SevenNet-0 (machine-learned potential) run on Sr2NiCuP2 (Amm2, #38) finished: V/N = 21 Å^3/atom
RS-DDH run on CsAuO2 (C2/m, #12) finished: strong optical absorption onset E_onset at 10 μm⁻¹ = 5.090 eV, spectral reflectance at 589 nm = 11.38 %, n at 589 nm = 2.018, optical constant k at λ = 589 nm = 0.000, n at 193 nm = 1.845, optical constant k at λ = 193 nm = 1.300
r²SCAN run on lutetium orthoniobate (P2/c, #13) finished: formation energy from the elements = -3.4 eV/atom
GGA-PBEsol run on Nb4TaMo (P-3m1, #164) finished: stiffness matrix element C33 = 246.5 GPa, stiffness matrix element C44 = 54.38 GPa, unscreened plasma energy averaged over polarisation directions = 7.439 eV, in-plane Drude plasma frequency = 7.397 eV, ħω_p,c = 7.521 eV, orientationally averaged ρλ figure of merit = 5.489 10⁻¹⁶ Ω m²
r²SCAN run on anti-CdI2-type dititanium monoxide finished: room-temperature resistivity = 20 μΩ-cm
LDA run on divanadium trisulfide (R-3c, #167), under 4 GPa pressure finished: V/N = 14 Å^3/atom
SCAN run on AlCoB (P4/nmm, #129) finished: near-Fermi-level density of states (DOS, window half-width ≈ 0.2 eV) = 0.344 states/eV per atom
r²SCAN run on Ag2NiO2 (R-3m, #166) finished: V/N = 12 Å^3/atom; vs lab value: volume = 11.82 Å³/atom (diffraction)
r²SCAN run on Na2YKI5Br (P1, #1), lattice parameters set to Na2YAgI5Br values (remark: without LO-TO splitting) finished: highest-frequency Γ mode without LO–TO splitting = 189 1/cm
HSE06 run on zinc silicon nitride (R-3m, #166), uniaxial [0001] strain of +1% finished: theoretical minimum direct energy gap = 4.305 eV
HSE12 run on TaAuAl (P63/mmc, #194) finished: stiffness matrix element C33 = 302.9 GPa, stiffness matrix element C44 = 84.34 GPa, ν (Hill average) = 0.300, longitudinal sound velocity vl (polycrystalline) = 4.702 km s⁻¹, S-wave velocity of the polycrystalline material = 2.513 km s⁻¹, Debye temperature (elastic) = 328.2 K
GGA-PBEsol run on Si3Ni2 (Immm), on the lattice of Al3Ni2 finished: lowest optical phonon frequency at Γ (imaginary shown as negative) = 65.12 1/cm
LDA run on Ni2AuAg (Fm-3m, #225), lattice parameters set to Ni2AuSn values finished: lowest optical phonon frequency at Γ (imaginary shown as negative) = 126.6 1/cm
WC run on In4Al2PSb5 (P3m1, #156) (remark: doubtful: it includes the strain energy of another functional's geometry) finished: formation energy from the elements = -0.1 eV/atom
HSE06 run on Pd2Se2IBr3 (Pm, #6), lattice parameters set to Pd2Te2IBr3 values finished: theoretical minimum direct energy gap = 1.015 eV
r²SCAN run on ordered Cs0.25K0.75Cl (Cmmm, #65), under biaxial strain of +3% in the (010) plane finished: V/N = 36 Å^3/atom
PET-OMAD-S (machine-learned potential) run on LaY4 (I4/m, #87) finished: V/N = 32 Å^3/atom
PET-OMat-S (machine-learned potential) run on Pb3SnSeTe3 (P4/mmm, #123), under biaxial strain of +2% in the (001) plane finished: V/N = 35 Å^3/atom
LDA run on Sc2Ni2Ge (Immm), +2% biaxial strain in the (010) plane finished: theoretical bandgap = 0.0 eV
r2SCAN+SOC run on Ga4AlSb4As (Imm2, #44) finished: V/N = 28 Å^3/atom
GGA-PBEsol run on RbCdP (P63/mmc, #194), lattice parameters set to KCdP values finished: theoretical bandgap = 0.5 eV
rigid-ion Morse (force field) run on distrontium silicate (P21/m, #11) finished: bulk modulus = 49 GPa
HISS+SOC run on Ge2As2S2Te3 (R3m, #160) finished: theoretical bandgap = 0.2 eV
PET-OMat-S (machine-learned potential) run on rhombohedral cadmium metastannate finished: directionally averaged lattice thermal conductivity κL at 300 K = 6.019 W/m·K, lattice contribution to the thermal conductivity normal to the c axis at 300 K = 6.568 W/m·K, lattice thermal conductivity in the c direction at 300 K = 4.920 W/m·K, average lattice thermal conductivity of the isotopically pure crystal at 300 K = 6.099 W/m·K
HSE06 run on CdZn3SeTe2S (Pm, #6) finished: theoretical bandgap = 1.3 eV
LDA run on caesium hexachloroantimonate (R-3, #148), under biaxial strain of -2.4% in the (0001) plane finished: energy relative to the unstrained structure = 4.870 meV/atom, average of the two in-plane principal stresses (tension taken as positive) = -1.339 GPa
MACE-MPA-0 (machine-learned potential) run on Mn2Fe4AlIn5 (I4/mmm, #139) (remark: doubtful: the cell and its end members may not have kept one structure) finished: mixing enthalpy with respect to P4/mmm MnFe2Al3 and P4/mmm MnFe2In3 = 14.44 meV/atom
r²SCAN run on Sc2AlGaN4 (R3m, #160) finished: V/N = 10 Å^3/atom
PET-OMAD-S (machine-learned potential) run on In2Al3As4P (R3m, #160) finished: V/N = 24 Å^3/atom
LDA run on titanium(II) oxide (P-62m, #189), under biaxial strain of -2.4% in the (10-10) plane finished: near-Fermi-level density of states (DOS, window half-width ≈ 0.2 eV) = 0.140 states/eV per atom, energy relative to the unstrained structure = 18.70 meV/atom, average of the two in-plane principal stresses (tension taken as positive) = -13.04 GPa
MACE-MPA-0 (machine-learned potential) run on AgZnAsO4 (I-4, #82) finished: GH = 20.14 GPa, VRH Young's modulus = 53.36 GPa, stiffness matrix element C11 = 77.54 GPa, stiffness matrix element C12 = 46.55 GPa, stiffness matrix element C13 = 38.67 GPa, stiffness matrix element C33 = 60.04 GPa
MACE-MPA-0 (machine-learned potential) run on SrScSb (I4/mmm, #139) finished: bulk modulus = 43 GPa